Computed values

We ran MACE-MPA-0 (machine-learned potential) on TiPbGeO5 [C2/c] and found that its mean atomic volume is 13 Å³/atom.

When ordered W0.5Mo0.5Se2 [P-6m2] (P-6m2 ordering, 0% unlike pairs) is calculated with SevenNet-0+D3(BJ) (machine-learned potential), the mean atomic volume is 20 Å³/atom.

When Co3RuNb2 [R-3m] (-1.5% (0001) biaxial strain) is calculated with DFT (PBEsol), the mean atomic volume is 13 Å³/atom.

We ran DFT (r2SCAN) on Zn2Cd3Se3Te2 [Cm] and found that its mean atomic volume is 29 Å³/atom.

When RuFeN4 [P2_12_12] is calculated with DFT (PBEsol), the mean atomic volume is 8 Å³/atom.

We ran PET-MAD-S 1.6 (machine-learned potential) on SnMg2SiAs4 [I-4] (+1% (100) biaxial strain) and found that its mean atomic volume is 26 Å³/atom.

Measurements on C2H9N4O4P (Cc) find a volume of 9.31 Å³/atom (293 K, diffraction). When C2H9N4O4P [Cc] is calculated with MACE-MPA-0+D3(BJ) (machine-learned potential), the mean atomic volume is 10 Å³/atom.

When CuW8 [I4/mmm] is calculated with SG4, the mean atomic volume is 15 Å³/atom.

When Ti2Mg2SrO7 [P1] is calculated with DFT (PBEsol) (remark: doubtful: it relaxed to a cell whose proportions differ from the given one's by over 8%), the mean atomic volume is 11 Å³/atom.

When PbGe3O8 [C2/m] is calculated with PET-OMat-S+D3(BJ) (machine-learned potential), the mean atomic volume is 11 Å³/atom.

We ran Hartree-Fock+SOC on Cd2CaCs2S4 [C2/m] and found that its mean atomic volume is 33 Å³/atom.

When Al3ScGa2N4P2 [Cm] (+1% (001) biaxial strain) is calculated with MACE-MPA-0 (machine-learned potential), the mean atomic volume is 15 Å³/atom.